Calculated properties

[HSE12s] monoclinic Cd2In2BiSbSe2 [Pm], superlattice period 1 + 1: computed band gap = 0.00 eV
[r²SCAN+rVV10] orthorhombic titanium vanadium molybdenum nitride (TiV2MoN2) [Imm2]: computed band gap = 0.00 eV
[PBEsol0] tetragonal ordered BaZr0.5Ti0.5O3 [P4mm], superlattice period 2 + 2: computed band gap = 3.94 eV; vs measured: BaZr0.5Ti0.5O3 (alloy, Pm-3m): band gap 3.3 eV (diffuse reflectance)
[optB88-vdW] RbZnP [P63/mmc]: computed band gap = 0.72 eV
[HSE03] cubic cobalt lithium germanide (Co2LiGe) [Fm-3m]: computed band gap = 0.00 eV
[PBEsol] Ba2Mg4CoPt [Amm2], 1 + 1 superlattice: computed band gap = 0.00 eV
[PBEsol] monoclinic lanthanum silver oxide (LaAgO2) [P2/c]: computed band gap = 1.72 eV
[vdW-DF-C09] TaVIr2 [P4/mmm], 1 + 1 superlattice: computed band gap = 0.00 eV
[HSE06] SnSiO4 [Cmmm]: computed band gap = 4.11 eV
[rSCAN] hexagonal nickel molybdenum arsenide (NiMoAs2) [P63/mmc]: computed band gap = 0.00 eV
[r²SCAN-L] orthorhombic ordered Mo0.5W0.5CrNi [Imm2], superlattice period 1 + 1: computed band gap = 0.00 eV
[PBEsol] Nb4C3 [R-3m]: computed band gap = 0.00 eV
[HSE06] monoclinic ordered HfSi0.5Ge0.5O4 [P2/c], superlattice period 2 + 2: computed band gap = 6.93 eV
[r2SCAN] cubic Ti-Sn compound Ti3Sn [Pm-3m]: computed band gap = 0.00 eV
[r2SCAN] tetragonal Cr-Fe-Co-Ru compound CrFeCoRu [I-4m2], superlattice period 1 + 1 (remark: doubtful): computed band gap = 0.00 eV
[HLE17] orthorhombic Y-Pd-Pt-Al compound Y4PdPtAl2 [Pmm2], superlattice period 2 + 2: computed band gap = 0.00 eV